DFT results

Calculations on CaPd4In2Sn (R-3m) with r²SCAN yield a lattice parameter along the a axis of 4.712 Å and a c-axis lattice parameter of 23.02 Å.
With r²SCAN, we obtain for a Sn_Ir center in NbIr (P4/mmm) (on 1 of 16 sublattice sites) a lattice parameter along the a axis of 2.859 Å, a c-axis lattice parameter of 3.920 Å, a mean distance between the dopant and its 12 nearest neighbours of 2.910 Å and an atomic volume change ΔΩ/Ω_0 of 1.169 %.
With HSE, we obtain for a Bi_Pb center (site 1 of 2) in SrCaPb2Te4 (P2/m) (on 1 of 8 sublattice sites) a lattice parameter along the a axis of 8.086 Å, a lattice parameter b of 4.611 Å, a c-axis lattice parameter of 8.046 Å, a mean distance between the dopant and its 6 nearest neighbours of 3.310 Å and an atomic volume change ΔΩ/Ω_0 of 0.367 %.
Calculations on Ti15RhAl8C8 (P3m1) with r²SCAN yield a lattice parameter along the a axis of 6.076 Å and a c-axis lattice parameter of 13.69 Å.
Calculations on Ta2WMoS8 (P-6m2) with r²SCAN+D3(BJ) yield a lattice parameter along the a axis of 3.246 Å and a c-axis lattice parameter of 24.55 Å.
Calculations on Ga substituting for Ge (site 3 of 4) in Ge4SSe3 (Pm) (12.5% Ga) with r²SCAN+rVV10 yield a lattice parameter along the a axis of 4.707 Å, a lattice parameter b of 3.700 Å, a c-axis lattice parameter of 10.43 Å, a mean distance between the dopant and its 3 nearest neighbours of 2.504 Å and an atomic volume change ΔΩ/Ω_0 of -1.562 %.
With HSE, we obtain for orthorhombic CaZrO3 a lattice parameter along the a axis of 5.757 Å, a lattice parameter b of 8.004 Å and a c-axis lattice parameter of 5.575 Å. Experimentally, it has a = 5.759, b = 8.007, c = 5.583 Å (diffraction, on the paper's own axes).
With GGA-PBEsol, we obtain for a Cl_Te center in PbTe (Cmcm) (on 1 of 16 sublattice sites) a lattice parameter along the a axis of 4.441 Å, a lattice parameter b of 7.709 Å, a c-axis lattice parameter of 7.836 Å, a mean distance between the dopant and its 6 nearest neighbours of 3.228 Å and an atomic volume change ΔΩ/Ω_0 of -0.558 %.